First-principles data

At the hybrid DFT (HSE06) level, MgAl2GeN4 (space group Pmn21) shows a calculated E_gap of 4.88 eV.

According to DD-r²SCANH with spin-orbit coupling, scheelite-type YVO4 (space group I41/a) has a calculated E_gap of 5.16 eV. When YVO4 (I41/amd) is measured, the optical gap is 3.78 eV (at an unstated temperature, by optical absorption, on a single crystal).

According to hybrid DFT (HSE06), Sr3Bi2Te2S4 (space group R-3m) has a calculated E_gap of 1.56 eV.

At the hybrid DFT (HSE06) level, Lu₂BaO₄ (space group Pnma) shows a calculated E_gap of 4.70 eV.

At the hybrid DFT (HSE06) level, LiZn2GaS4 (space group I-42m) shows a calculated E_gap of 3.75 eV.

At the r²SCAN+rVV10 level, Cd2SeS (space group P3m1) shows a calculated E_gap of 1.19 eV.

According to hybrid DFT (HSE06), luzonite-type In₀.₂₅Ga₀.₇₅P has a calculated E_gap of 2.08 eV.

According to DFT (r2SCAN), CrP2Se6 (space group R3) has a calculated E_gap of 0.00 eV.

At the HSE06+D3 level, NaOCN (space group R3m) shows a calculated E_gap of 6.02 eV.

At the DFT (r2SCAN) level, Cu2AlBSe4 (space group I-4) shows a calculated E_gap of 1.83 eV.

At the hybrid DFT (HSE06) level, ZnDyCsTe₃ (space group Cmcm) (remark: 4f levels left out) shows a calculated E_gap of 2.06 eV. Measurements on it find a band gap of 2.12 eV (orthorhombic, approximate).

At the HSE06+D3 level, RbSbBrF₃ (space group P-1) shows a calculated E_gap of 4.80 eV.

According to DFT (r2SCAN), W2As3 (space group C2/m) has a calculated E_gap of 0.00 eV. In the lab, it shows a band gap of 0 eV (metallic, no gap).

At the hybrid DFT (HSE06) level, Ba3Sb2O6 (space group P-1) shows a calculated E_gap of 3.78 eV.

At the DFT (r2SCAN) level, δ′-SrSiO₃ shows a calculated E_gap of 5.48 eV.

According to r²SCAN+D4, ZnAlF₅·2H₂O (space group Imma) has a calculated E_gap of 6.16 eV.

According to DD-r²SCANH with spin-orbit coupling, defect chalcopyrite Ga₂CdTe₄ has a calculated E_gap of 1.88 eV.

At the hybrid DFT (HSE06) level, Th₃CeO₈ (space group R-3m) shows a calculated E_gap of 3.67 eV.

At the hybrid DFT (HSE06) level, Ca2CuCoN2 (space group Pmmm) shows a calculated E_gap of 1.26 eV.

According to hybrid DFT (HSE06), UMg₂CaN₄ (space group I4/mmm) has a calculated E_gap of 2.58 eV.

At the r²SCAN+rVV10 level, Ba4Sn2Bi5 (space group P2/m) shows a calculated E_gap of 0.00 eV.

At the hybrid DFT (HSE06) level, MnCuO₂ (space group C2/m) shows a calculated E_gap of 2.03 eV.

At the hybrid DFT (HSE06) level, PtK₂O₂ (space group Immm) shows a calculated E_gap of 2.83 eV.

At the HSEsol level, Ge3Te4 (space group Pna21) shows a calculated E_gap of 0.20 eV.